Computed values

Crystal & Symmetry & Method & Remark & Average volume per atom [Å³/atom] & experimental value \\
\hline
VRuRh4 & P2/m, no. 10 & vdW-DF-cx & - & 13.5 & - \\
LuO2 & C2/m, no. 12 & r²SCAN+SOC & - & 12.1 & - \\
MgTe & P42/mnm & DFT (PBEsol) & - & 34.8 & MgTe (P63mc): volume 33.00 Å³/atom (diffraction) \\
NbS2Br2 & C2/m, no. 12 & HSE06+D3 & - & 24.7 & - \\
Cs3RbAg2PAs & Pm & DFT (PBEsol) & - & 33.5 & - \\
LaCe2Sn3Bi6 & C2/m, no. 12 & r2SCAN meta-GGA & - & 29.2 & - \\
MgScHf & P4/nmm, no. 129 & r2SCAN meta-GGA & - & 22.9 & - \\
TaRhNi4 & F-43m, no. 216 & HSE06 hybrid DFT & - & 11.8 & - \\
Rb3TlLa2In2O8 & C2/m & HSE06 hybrid DFT & - & 17.6 & - \\
KNaPdS2 & Cmc21, no. 36 & PET-OMAD-S (machine-learned potential) & - & 21.9 & - \\
TaWSi & Ima2, no. 46 & r2SCAN meta-GGA & - & 15.2 & - \\
InGa3ScAlN6 & R3 & DFT (PBEsol) & - & 12.3 & - \\
Ag2ZnSiO4 & Pc, no. 7 & r2SCAN meta-GGA & - & 13.0 & volume 12.98 Å³/atom (diffraction) \\
ordered Al2Se1.5S0.5Te & Cm, no. 8 & PET-OMAD-S+D3(BJ) (machine-learned potential) & - & 25.4 & - \\
NbSnS2Se2 & C2/m, no. 12 & r²SCAN+D3(BJ) & - & 23.5 & - \\
ordered Sn0.5Si0.5STe & P21, no. 4 & r²SCAN+D3(BJ) & - & 31.8 & - \\
Pb2CdS3 & Imm2 & PET-MAD-S 1.6 (machine-learned potential) & - & 25.5 & - \\
ZrPS & P4/nmm, no. 129 & r2SCAN meta-GGA & - & 17.0 & - \\
ordered Hf0.4Zr0.6S1.4Se0.6 & Cm, no. 8 & r²SCAN+D3(BJ) & - & 23.5 & - \\
ordered Mg0.25Cd0.75Se0.25S0.25Te0.5 & Cm, no. 8 & DFT-LDA & - & 29.0 & - \\
Y3PbGeSi2 & P-1 & r2SCAN meta-GGA & - & 23.0 & - \\
CaPd4Bi2 & P42/mnm, no. 136 & MACE-MPA-0 (machine-learned potential) & - & 21.2 & - \\
Ti2Co3Ir & R-3m, no. 166 & MACE-MPA-0 (machine-learned potential) & - & 13.3 & - \\
Mo2STe3 & C2/m & r²SCAN+rVV10 & - & 24.0 & - \\
B19 VPt & - & HSE06 hybrid DFT & - & 13.8 & VPt (P4/mmm): volume 14.08 Å³/atom (diffraction) \\
half-Heusler TiNiGe & - & r²SCAN+rVV10 & - & 14.7 & - \\
TaTe4I & P-1 & PET-OMAD-S+D3(BJ) (machine-learned potential) & doubtful: it relaxed to a cell whose proportions differ from the given one's by over 8% & 27.9 & - \\
ordered ZrCuSi0.75Ge0.25As & I-42m, no. 121 & r2SCAN meta-GGA & - & 16.3 & - \\
NbVAu & Cmmm & PET-OMat-S (machine-learned potential) & - & 16.4 & - \\
ZrTl2Ga & Fmmm, no. 69 & r2SCAN meta-GGA & - & 21.9 & - \\
Ir2Pt & Cmcm, no. 63 & r2SCAN meta-GGA & - & 14.6 & - \\
rock-salt cadmium(II) sulfide & - & WC & - & 19.8 & CdS (F-43m): volume 24.81 Å³/atom (diffraction) \\